compound	space group	case	expt.	method	remark	result
orthorhombic Zn4CuRu	Amm2, #38	-	-	G₀W₀@r²SCAN	-	inelastic lifetime τ of 2 eV electrons in the G0W0 approximation 6.1 fs; G0W0 electron inelastic mean free path at 2 eV 5.1 nm; G0W0 electron inelastic mean free path at 5 eV 2.3 nm; quasihole lifetime at 2 eV from one-shot GW 3.2 fs; G0W0 hole inelastic mean free path at 2 eV 0.9 nm
hexagonal BeSc3B5	P-62m, #189	spin-orbit: if heavy	-	phonons alone in r²SCAN, at 300 K	-	ρph(300 K) 13.86 micro-ohm cm; electron λ_mfp (300 K, r2SCAN, any SOC correction applied) 10.5 nm
orthorhombic RuTiSi	Pnma, #62	-	-	r²SCAN	-	modulus of elasticity in shear 83 GPa; tensile modulus 220 GPa
γ-BIBO	-	-	BiB3O6 (C2): band gap 4.55 eV (single crystal)	HSE	-	theoretical E_gap 4.75 eV
rhombohedral Ga4ZnON4	R3m, #160	-	-	HSE06 with spin-orbit coupling where it matters, at 300 K	-	m*_DOS,e (HSE06) 0.21 m_e
trigonal Cs2TiSnW2O16As2	P3, #143	-	-	r²SCAN	-	V/N 18.1 Å^3/atom
trigonal WZnN2	P3m1, #156	-	-	HSE	-	V/N 10.5 Å^3/atom
LiGaTi2O6	R3	-	-	r²SCANh	without LO-TO splitting	highest phonon wavenumber at q = 0 (without LO–TO splitting) 817 cm⁻¹
rhombohedral MoO3 (molybdic anhydride)	R3c, #161	-	-	r²SCAN+U	-	magnetic moment per atom 0.00 μB per atom
cubic CoVSi	F-43m, #216	-	-	r²SCAN	-	modulus of elasticity in shear 118 GPa; tensile modulus 299 GPa
(10-10)-oriented hexagonal Be5O2N2 surface	P63/mmc, #194	-	-	r²SCAN	-	surface energy per unit area 1.47 J m-2
La2BeSiO6	C2	-	-	r²SCAN	-	density 5.29 g/cm^3; cohesive energy 6.70 eV/atom
tetragonal Bi8SiF6	P422, #89	-	-	r²SCAN	-	heat of formation -1.53 eV/atom
(211)-oriented orthorhombic Au8Si3 surface	Ibam, #72	-	-	r²SCAN	perhaps lowered by a distortion	surface energy per unit area 0.37 J m-2
In6MoO12	R-3	-	-	r²SCAN	-	V/N 12.2 Å^3/atom
cation-ordered orthorhombic zinc titanium nitride	-	-	-	r²SCAN	-	magnetic moment per atom 0.00 μB per atom